1. Ge<sub>2</sub>PtS<sub>2</sub>Te (P3m1, No. 156): PET-OMAD-S (machine-learned potential) Hill-averaged shear modulus G<sub>H</sub> 20.56 GPa, polycrystalline Young's modulus (Hill) 56.86 GPa, second-order elastic constant C<sub>11</sub> 113.6 GPa, second-order elastic constant C<sub>12</sub> 70.03 GPa, second-order elastic constant C<sub>13</sub> 68.03 GPa, second-order elastic constant C<sub>33</sub> 92.44 GPa
2. Rh<sub>4</sub>TiAg<sub>3</sub> (P4/mmm, No. 123): r2SCAN meta-GGA (remark: without LO-TO splitting) highest-frequency Γ mode without LO–TO splitting 221 cm⁻¹
3. barium nickelate (P6<sub>3</sub>mc, No. 186): PET-OMat-S (machine-learned potential) V/N 14 Å3/atom [expt.: volume = 13.20 Å³/atom (diffraction)]
4. ZrSnS2Te2 (P3m1): SCAN+rVV10 V/N 27 Å3/atom
5. AlRhCl<sub>6</sub> (C2, No. 5): rVV10 incompressibility 26 GPa
6. CaSrBa<sub>2</sub> (P4mm, No. 99): r2SCAN meta-GGA ΔH<sub>f</sub> 0.0 eV per atom
7. Rh<sub>3</sub>ZrB (Pm-3m, No. 221): HSE06 hybrid DFT lowest q = 0 optical phonon frequency ν<sub>opt</sub> (minus sign if imaginary) 128.1 cm⁻¹
8. AgAlSnS4 (I-4), +0.8% biaxial strain in the (001) plane: HSE06 hybrid DFT calculated electronic band gap 2.8 eV
9. rock-salt silicon carbide (Fm-3m, No. 225): HSE06 hybrid DFT calculated electronic band gap 0.0 eV [expt.: SiC (phase not stated): band gap = 3.0 eV (indirect, at low temperature)]
10. PdNiSi<sub>4</sub> (P4/mmm, No. 123): r2SCAN meta-GGA frequency of the highest optical mode at Γ in the computed cell 403.1 cm⁻¹
11. cubic barium metaplumbate (Pm-3m, No. 221): r2SCAN meta-GGA V/N 16 Å3/atom [expt.: BaPbO3 (C2/m): volume = 15.47 Å³/atom (diffraction)]
12. Al<sub>2</sub>In<sub>3</sub>P<sub>2</sub>As<sub>3</sub> (R3m, No. 160), +0.5% (0001) biaxial strain: DFT (PBEsol) E<sub>strain</sub> 0.529 meV atom⁻¹, average in-plane stress (tensile positive) 0.677 GPa
13. ScInZr4N6 (C2/m): r²SCAN+SOC (remark: doubtful: it includes the strain energy of another functional's geometry) ΔH<sub>f</sub> -1.6 eV per atom
14. mohite (dicopper tin trisulfide), uniaxial strain ∥ [001]: +1%, transverse dimensions constant: r2SCAN meta-GGA (remark: without LO-TO splitting) highest-frequency Γ mode without LO–TO splitting 351 cm⁻¹
15. Al<sub>3</sub>PAs<sub>2</sub> (P3m1, No. 156), using the Al<sub>3</sub>PSb<sub>2</sub> cell parameters: DFT (PBEsol) (remark: without LO-TO splitting) highest-frequency Γ mode without LO–TO splitting 372 cm⁻¹
16. Rb$_{2}$KI$_{3}$ (P$\bar{3}$m1): HSE06 hybrid DFT V/N 50 Å3/atom
17. hexagonal diamond silicon, uniaxial strain ∥ [0001]: +1%, transverse dimensions constant: HSE12 lowest q = 0 optical phonon frequency ν<sub>opt</sub> (minus sign if imaginary) 116.1 cm⁻¹
18. zinc germanium nitride (R-3m, No. 166), +2% (10-10) biaxial strain: r2SCAN meta-GGA unit cell dimension a 2.950 Å, length of lattice vector c 15.37 Å, theoretical density 7.037 g cm⁻³, mean nearest-neighbour distance 2.060 Å, smallest first-neighbour distance of germanium 2.018 Å, maximum distance from Ge to its first-shell neighbors 2.056 Å
19. Ba2NiGe (R3m): r2SCAN meta-GGA V/N 36 Å3/atom
20. TiNbSe4 (P2/m), +1% biaxial strain in the (001) plane: r²SCAN+D3(BJ) maximum distance from Ti to its first-shell neighbors 2.571 Å, strain perpendicular to the (001) plane -0.544 %
21. Tl3BO3 (P63/m): DFT (PBEsol) (remark: without LO-TO splitting) highest-frequency Γ mode without LO–TO splitting 1200 cm⁻¹
22. Sc6Sn2N (P-3m1): MACE-MPA-0 (machine-learned potential) Hill-averaged shear modulus G<sub>H</sub> 47.88 GPa, polycrystalline Young's modulus (Hill) 116.6 GPa, second-order elastic constant C<sub>11</sub> 143.2 GPa, second-order elastic constant C<sub>12</sub> 41.79 GPa, second-order elastic constant C<sub>13</sub> 26.43 GPa, second-order elastic constant C<sub>33</sub> 144.8 GPa
23. AlZn<sub>2</sub>BaSi (Fmm2, No. 42): DFT (PBEsol) V/N 21 Å3/atom
24. SrNa<sub>2</sub>SiO<sub>4</sub> (I-42m, No. 121): HSE06 hybrid DFT ΔH<sub>f</sub> -2.5 eV per atom